Computed values

At the MACE-MPA-0 (machine-learned potential) level, MgCoO2 in #40 shows an atomic volume of 12.7 Å³ per atom.
At the LDA level, CaGaGeH in #156 shows a calculated bandgap energy of 0.26 eV.
According to PBEsol, SnC in #186 has an atomic volume of 15.9 Å³ per atom.
According to PBEsol, In in P63/mmc (started as P63/mmc) has a bulk modulus B of 44 GPa. In the lab, In (I4/mmm) shows a bulk modulus of 41 GPa (298 K).
According to PBEsol, GaAs in P63/mmc (at 8 GPa) has a density of states at the Fermi level of 0.373 states/eV per atom.
According to PBEsol, InSe in #58 has an atomic volume of 25.5 Å³ per atom.
According to PET-OMAD-S (machine-learned potential), Au2Pb in #227 (-0.8% isotropic strain within the (001) plane) has a strain energy Es of 0.278 meV atom⁻¹ and a mean in-plane stress (negative in compression) of -0.308 GPa.
At the PBE+U level, weberite-type Na2NiAlF7 shows an a-axis lattice constant of 7.147 Å, a length of lattice vector b of 10.16 Å and a c-axis lattice parameter of 7.429 Å. Experimentally, it has a = 7.07, b = 10.04, c = 7.31 Å (powder, on the paper's own axes).
At the PET-OMat-S (machine-learned potential) level, NbMo2 in #164 (shear strain of +3% between the [1-100] and [0001] directions) (remark: without LO-TO splitting) shows a highest phonon wavenumber at q = 0 (without LO–TO splitting) of 234 cm⁻¹.
According to LDA, wurtzite BeTe (+1.5% axial strain along [11-20] at fixed cross-section) has a strain energy Es of 1.600 meV atom⁻¹ and a uniaxial tensile stress (negative in compression) of 1.827 GPa.
At the PBE level, SiC in Imm2 shows a D(E) averaged from about 0.2 eV below to about 0.2 eV above EF of 0.137 states/eV per atom, a shear modulus (VRH average) of 131.7 GPa and an E_VRH of 323.3 GPa. When SiC (phase not stated) is measured, the shear modulus is 192 GPa (ceramic, armour-grade tile, density 3.154 g/cm3, ultrasonic) and the Young's modulus is 400 GPa (fibre).
According to PBE, CSi4 in #166 has a calculated bandgap energy of 0.00 eV. When Si0.8C0.2 (alloy, amorphous) is measured, the band gap is 2.0 eV (film, plasma-deposited from SiH4 and C2H4).